First-principles data

formula & space group & case & functional & remark & result & experimental value \\
\hline
Ni$_4$Co$_5$Mn & Pmmm & - & DFT (PBEsol) & doubtful & bulk modulus K 232 GPa & - \\
cubic Mo1 Rh1 Zr2 & No. 225 & - & hybrid DFT (HSE06) & - & N(E) within ~0.2 eV of E$_F$ 0.463 states/eV per atom; ⟨v$_F$⟩ 6.573 10⁵ m/s & - \\
ZnCaPH & R$\bar{3}$m & (11$\bar{2}$0) face, film 8.0 angstroms in thickness & PET-OMAD-S (machine-learned potential) & - & surface energy 0.81 J m⁻² & - \\
reidite (zirconium silicate) & I4$_1$/a & cadmium-for-silicon substitution, site fraction 1/8 & DFT (r2SCAN) & - & total magnetic moment per cell 1.999 Bohr magnetons; largest atomic spin magnetic moment 0.222 Bohr magnetons & - \\
CuCoRuTi$_3$ & P4mm & - & DFT (r2SCAN) & - & N(E) within ~0.4 eV of E$_F$ 0.854 states/eV per atom & - \\
In$_2$V$_3$HfC$_2$ & P3m1 & - & PET-MAD-S 1.6 (machine-learned potential) & - & minimum optical phonon frequency ω$_{min}$ at the Γ point (imaginary modes negative) 62.59 cm-1 & - \\
Zn$_7$S$_6$Se & R3m & neutral sulfur vacancy (site 3 of 6), relative to the pure elements, supercell of 42 atoms & DFT-LDA & doubtful: it includes the strain energy of another functional's geometry & ΔE$_f$ 4.43 eV & - \\
UPTe & I4/mmm & neutral phosphorus vacancy, relative to the pure elements, supercell of 30 atoms & DFT (PBEsol) & - & ΔE$_f$ 2.01 eV & - \\
haradaite (VSrSi$_2$O$_7$) & - & - & hybrid DFT (HSE06) & - & computed maximum gap around the Fermi energy 4.271 eV; computed HOMO-LUMO energy gap ΔE$_{HL}$ 4.271 eV; largest atomic spin magnetic moment 0.777 Bohr magnetons & - \\
ZnCu$_5$O$_8$ & I$\bar{4}$m2 & nickel-for-copper substitution (4-fold site), site fraction 1/10 & DFT (r2SCAN) & doubtful: the cells may be in different spin or electronic states, so their differences needn't come from the stated change & N(E) within ~0.4 eV of E$_F$ 0.405 states/eV per atom; spin polarization near the Fermi level -25.52 %; total magnetic moment per cell 18.89 Bohr magnetons & - \\
BiSc$_3$S$_6$ & P2$_1$/m & - & DFT (r2SCAN) & - & volume per atom 21.1 Å³/atom & - \\
zircon-type samarium chromate(V) & - & - & DFT (r2SCAN) & - & volume per atom 14.1 Å³/atom & volume = 13.92 Å³/atom (diffraction) \\
TaHfCN & P3m1 & (11$\bar{2}$0) face, film 9.3 angstroms in thickness & hybrid DFT (HSE06) & - & N(E) within ~0.2 eV of E$_F$ 0.318 states/eV per atom & - \\
Bi$_3$Sc$_6$Te$_2$S & C2/m & - & DFT (r2SCAN) & - & N(E) within ~0.4 eV of E$_F$ 0.527 states/eV per atom; arithmetic mean of the Voigt and Reuss shear moduli 39.61 GPa; Hill-averaged Young's modulus 99.51 GPa; Sc$_2$BiTe–Sc$_2$BiS mixing energy (R$\bar{3}$m endmembers as reference) 16.83 meV atom⁻¹; ν (Hill average) 0.256; longitudinal wave velocity of the polycrystalline aggregate 4.283 km s⁻¹ & - \\
lanthanum polonide & Fm$\bar{3}$m & - & DFT (r2SCAN) & - & volume per atom 36.7 Å³/atom & - \\
V2Al3 & P4132 & (001) surface, 8.3 Å film & DFT (r2SCAN) & - & average nearest-neighbor distance 2.540 Å; height difference between the highest and lowest nuclei in the film 7.516 Å; closest atom–atom distance 2.278 Å & - \\
V$_7$Nb$_7$Ta$_7$C$_{12}$P$_2$ & P1 & pair arrangement: intermediate & DFT-LDA & doubtful: it includes the strain energy of another functional's geometry & pair binding energy (negative = bound) -0.101 eV & - \\
Mg$_2$CaS$_3$ & P$\bar{3}$m1 & - & PET-MAD-S 1.6 (machine-learned potential) & - & single-crystal elastic constant C44 51.37 GPa; ν (Hill average) 0.227; longitudinal wave velocity of the polycrystalline aggregate 7.228 km s⁻¹; v$_t$ (polycrystal) 4.293 km s⁻¹; Debye temperature Θ$_D$ from the average sound velocity 527.0 K & - \\
scandium iodide & R$\bar{3}$ & freestanding sheet, 2-layer-thick film & r²SCAN+D3(BJ)-ATM+SOC & - & cleavage energy E$_{cl}$ 0.18 J m⁻² & - \\
CrNa$_3$O$_4$ & I$\bar{4}$2m & (100) face, film 5.0 angstroms in thickness & DFT (PBEsol) & - & electron work function 2.37 eV & - \\
Ag$_3$Pt$_5$ & Cmmm & neutral platinum-on-silver antisite (next to 4 Ag and 8 Pt), in the platinum-rich limit, using a cell of 32 atoms & hybrid DFT (HSE06) & doubtful: it includes the strain energy of another functional's geometry & ΔE$_f$ 0.01 eV & - \\
Sc$_5$Y$_2$N$_7$ & C2/m & (001) face, film 14.3 angstroms in thickness & DFT (r2SCAN) & - & surface energy 1.88 J m⁻² & - \\
Ni$_5$Co$_4$Fe$_3$ & P2/m & - & DFT (PBEsol) & - & N(E) within ~0.4 eV of E$_F$ 0.892 states/eV per atom; spin polarization near the Fermi level -42.10 %; largest atomic spin magnetic moment 2.723 Bohr magnetons & - \\
AlZr$_3$C$_2$ MAX phase & P6$_3$/mmc & - & BLYP & - & N(E) within ~0.4 eV of E$_F$ 0.319 states/eV per atom & - \\